Compound; expt.; Method; Remark; Result
α-OSn; a = 3.804, c = 4.826 Å (tetragonal PbO (B10) type); vdW-DF-cx; -; "lattice constant a 3.817 Å; lattice constant c 4.725 Å"
2H-MoSe2; refractive index 4.22, size of the birefringence 1.44 (layered, uniaxial, at 1550 nm, optically negative, spectroscopic ellipsometry); B3LYP; "it relaxed far from the starting structure; of the electrons alone, at long wavelengths"; "refractive index 2.85; birefringence 1.82"